First-principles data

- SrMgCu$_{2}$Ge$_{2}$ (P-3m1, no. 164): r²SCAN avg. Bader vol. (Sr) 19.7 Å^3, avg. Bader vol. (Mg) 5.7 Å^3, avg. Bader vol. (Cu) 18.2 Å^3, avg. Bader vol. (Ge) 26.1 Å^3
- TaO$_{2}$ (tantalum dioxide) (I4$_{1}$/amd, no. 141): HSE calculated band-gap energy 0.00 eV; vs observed: TaO2 (P42/mnm): band gap = 0.3 eV (film, spectroscopic ellipsometry)